Simulation summary

crystal	space group	system	functional	remark	result	experiment
Rb4BeP2	R-3m	-	PBEsol	doubtful	static dielectric constant 9	-
ZrWMoN₂	Cc	-	vdW-DF-cx	doubtful: it includes the strain energy of another functional's geometry	formation energy per atom -1.0 eV per atom	-
calcium triphosphide (CaP₃)	C2/m	-	LDA	-	calculated bandgap 0.2 eV	-
NbGa	P2₁/m	-	PET-MAD-S 1.6 (machine-learned potential)	-	average volume per atom 17 Å^3/atom	-
ZrSnSSe₃	P3m1	at 1.5 GPa	HSE06+D3	-	calculated bandgap 1.1 eV	-
trimanganese silicide (Mn₃Si)	Fm3̄m	-3.6% strain applied along the [001] axis	MN15-L	-	electronic density of states near the Fermi level (within about 0.2 eV) 0.802 states/eV per atom; average Fermi velocity 3.144 10⁵ m/s; spin polarization ratio near the Fermi energy -27.71 %; maximum site-projected spin moment 2.951 μ_B	unstrained Mn3Si (DO3, Fm-3m): ordered moment = 1.72 μB (for Mn, B site)
Ba6Sr2MgCa3	Imm2	+1.5% uniaxial strain along [100]	r2SCAN+SOC	-	average volume per atom 53 Å^3/atom	-
Rb₄KH₅	R3̄m	-3% (0001) biaxial strain	PBEsol	-	strain energy 3.914 meV/atom; mean in-plane stress (negative in compression) -0.863 GPa	-
V4SnN2O	P-6m2	on the lattice of Ti4SnN2O	OFR2	-	electronic density of states near the Fermi level (within about 0.2 eV) 0.996 states/eV per atom	-
CuHfO₃	R3c	-	PBEsol	-	net spin moment 0.2 Bohr magnetons per atom	-
tantalum(IV) sulfide (TaS₂)	R3̄m	-1.6% (0001) biaxial strain	HSE06+D3(BJ)	-	average volume per atom 18 Å^3/atom	unstrained TaS2 (Fmm2): volume = 35.06 Å³/atom (diffraction)
Pt₄NbW₃	I4/mmm	-	HSE06	-	average volume per atom 15 Å^3/atom	-
platinum digermanide (PtGe₂)	Pnnm	+2% (001) biaxial strain	PBEsol	without LO-TO splitting	highest-frequency Γ mode without LO–TO splitting 242 1/cm	-
Rb2Mg2PSb	P4mm	-	M06	-	calculated minimum direct energy gap 2.388 eV	-
Fe2Zn2OSe3	C222	-	PET-OMat-S (machine-learned potential)	doubtful: the cell isn't fully relaxed	average volume per atom 20 Å^3/atom	-
ScGa₂AlN₄	P4̄m2	-	PBEsol	-	formation energy per atom -1.0 eV per atom	-
Al2Sn2SeS3	Fmm2	-	TM	-	electronic density of states near the Fermi level (within about 0.4 eV) 0.280 states/eV per atom; ΔH_mix relative to AlSnS₂ (I4/mcm) and AlSnSe₂ (I4/mcm) -2.070 meV/atom	-
VRh	Cmcm	-	MACE-MPA-0 (machine-learned potential)	-	bulk elastic modulus 199 GPa	-
InGaS₃	Cmc2₁	-0.75% (010) biaxial strain	PET-OMat-S+D3(BJ) (machine-learned potential)	-	lowest zone-center optical phonon frequency (negative if imaginary) 39.61 1/cm	-
ZrRh2Pd	P4/mmm	-	LAK	-	average volume per atom 16 Å^3/atom	-
Ba2ZnPb	Fm-3m	-	PBEsol	-	average volume per atom 35 Å^3/atom	-
Heusler Fe₂GaV	-	-2.25% (001) biaxial strain	r2SCAN	-	mass density 8.734 g/cm³; average nearest-neighbour interatomic distance 2.431 Å; shortest Ga–X distance (X in the first shell) 2.431 Å; maximum distance from Ga to its first-shell neighbors 2.431 Å; εzz (z normal to the (001) plane) 1.835 %	-
Pb2ClF5	I4mm	-	HISS	doubtful: it includes the strain energy of another functional's geometry	ΔH_mix relative to PbF₃ (Fm3̄m) and PbCl₃ (Fm3̄m) -2.123 meV/atom	-
BaNi2P2	I4/mmm	at 3 GPa	PBEsol	-	average volume per atom 17 Å^3/atom	-
Pt₃GeSi₂	Cm	-	r2SCAN+rVV10	-	average volume per atom 16 Å^3/atom	-
NaLi3Be2Te4	Cm	-	r2SCAN	-	average electron effective mass 0.68 m_e	-
In₂GeBr₂I₂	C2/m	-	PBEsol	-	calculated bandgap 1.1 eV	-
Hf₃AlN₂	Immm	-	PBEsol	-	lowest zone-center optical phonon frequency (negative if imaginary) -88.03 1/cm	-
Sn₃PbSi₂	Imm2	+3.6% biaxial strain parallel to (100), zero out-of-plane strain	HSE06	-	electronic density of states near the Fermi level (within about 0.2 eV) 0.076 states/eV per atom; strain energy 27.52 meV/atom; mean in-plane stress (negative in compression) 3.635 GPa	-
CdZnAl₄O₈	F4̄3m	-	PBEsol	-	static dielectric constant 9	-
MgGaBi	F4̄3m	-	PBEsol	-	G_Hill 8.38 GPa; E_VRH 23.54 GPa; elastic tensor component C11 72.90 GPa; elastic tensor component C12 25.52 GPa; elastic tensor component C44 3.43 GPa	-
HfSi2GeO8	Cmm2	-	PET-OMAD-S (machine-learned potential)	-	G_Hill 142.9 GPa; E_VRH 359.2 GPa; νH 0.257; polycrystalline longitudinal sound velocity 8.234 km s⁻¹; S-wave velocity of the polycrystalline material 4.709 km s⁻¹; θD from the mean sound velocity 739.5 K	-